DFT results

compound; symmetry; theory; result; experiment
C6H5NO5S; P-1; r²SCAN+rVV10 shifted to the HSE06 gap; "n(0) 1.73; ε_∞ 2.98; index of refraction at 589 nm 1.76; optical anisotropy Δn in the long-wavelength limit 0.287; birefringence at 589 nm 0.317; Abbe coefficient 30"; -
lanthanum cobalt manganite; P2_1/c; r²SCAN+U; "closest Mn–O contact distance 1.91 Å; closest Co–O contact distance 2.05 Å; closest La–O contact distance 2.42 Å"; -
Sc4CoRu; P4/mmm; r2SCAN; "shear modulus μ 48.1 GPa; modulus of elasticity 120 GPa; Poisson's ratio 0.25; theoretical density 4.81 g cm⁻³; bulk modulus (K) 78.6 GPa; universal anisotropy index (5G_V/G_R + K_V/K_R − 6) 0.45"; -
NaInGa2Cl8; P-3; r²SCAN+rVV10 shifted to the HSE06 gap; "refractive index for 589 nm light polarised normal to the c axis 1.83; refractive index along the c axis at 589 nm 1.82"; -
Ti3CoAl2C; Fd-3m; r2SCAN; N(E_F) 0.97 per eV per atom; -
NiIrGa; C2/m; r2SCAN; V/N 12.9 Å³ per atom; -
chromium(III) tetraphosphate; P2_1/c; r²SCAN+U shifted to the HSE06 gap; "photon energy at which the direct absorption coefficient reaches 1 μm⁻¹ 4.91 eV; computed excess of the optical onset over the energy gap 0.20 eV; photon energy at which the direct absorption coefficient reaches 10 μm⁻¹ 6.38 eV; coefficient of direct absorption for 589 nm light 0.00 per μm; limiting efficiency of a 0.5-micrometre-thick solar cell based on the direct absorption spectrum 0.0 %"; -
Hf2Ni3AuAl2; P3m1; r2SCAN; "free-carrier plasma frequency 3.49 eV; v_F,rms 5.62 ×10⁵ m/s; ρ_0 × λ 23.4 ×10⁻¹⁶ Ω m²; lowest free-carrier plasma energy 1.47 eV; maximum plasma frequency 4.14 eV; resistivity–mean free path product along the best axis 16.6 ×10⁻¹⁶ Ω m²"; -
K2TiSb2Se6; C2/m; r²SCAN+rVV10; conduction-band effective mass 2.80 m0; -
LaPd4Ag2; I4/mmm; r2SCAN; "reflectivity for light of wavelength 450 nm 48 %; reflectivity for light of wavelength 550 nm 49 %; reflectivity for light of wavelength 633 nm 51 %; reflectivity for light of wavelength 650 nm 51 %"; -
Tl2Zr3OF12; R-3m; r²SCAN + SOC; "valence-band spin splitting Δ_v 0.00 meV; coefficient α of the SOC-induced valence-band spin splitting 0.00 eV Å; spin splitting of the conduction band 0.00 meV; spin-splitting parameter α of the conduction band 0.00 eV Å"; -
AgIn5Te8; C2; r²SCAN+rVV10; E_f -0.40 eV atom⁻¹; AgIn5Te8 (P-42m): formation enthalpy = -507.1 kJ/mol (powder, 298 K, solid-state EMF at 420-489 K)